DFT results

Calculations on perovskite YRuO$_{3}$(001) surface with r²SCAN yield a surface energy of 1.7 J/m². With r²SCAN, we obtain for SrAgP [P6$_{3}$/mmc] a volume of 23 Å³ per atom. In experiments on it, the volume is 23.09 Å³/atom (diffraction). With r²SCAN, we obtain for MgMnTe$_{4}$ [P2$_{1}$/c] an energy of formation of -0.6 eV per atom. With r²SCAN, we obtain for palmierite-type Ba$_{3}$Nb$_{2}$O$_{8}$(10-11) surface an ionization potential of 4.7 eV. Calculations on In$_{3}$AsTe$_{3}$ [Cm] with r²SCAN+rVV10 yield a shear modulus of 18 GPa and a Young's modulus of 45 GPa. With r²SCAN, we obtain for rhombohedral LaWN$_{3}$(10-14) surface a surface energy of 1.5 J/m². Calculations on MnS [P63/mmc] with r²SCAN yield a bulk modulus of 79 GPa. Experiment gives MnS (Fm-3m) a bulk modulus of 74 GPa (powder, X-ray diffraction in a diamond anvil cell). With derived from G0W0@HSE06, we obtain for ordered ZnSe$_{0.25}$S$_{0.75}$ [R3m] a widening of HSE06's gap by G0W0 of 0.65 eV. With r²SCAN, we obtain for Pr$_{3}$Rh$_{2}$Sn$_{2}$ [Pbcm] a bulk modulus of 82 GPa. With r²SCAN+rVV10, we obtain for AgGa(SeO$_{4}$)$_{2}$(10-1) surface [C2/m] a surface energy of 0.6 J/m². With r²SCAN, we obtain for CsCl-type AuZn(211) surface a surface energy of 0.9 J/m². With r²SCAN+U, we obtain for Mn2Sn3O8 [P63mc] an energy of formation of -1.9 eV per atom.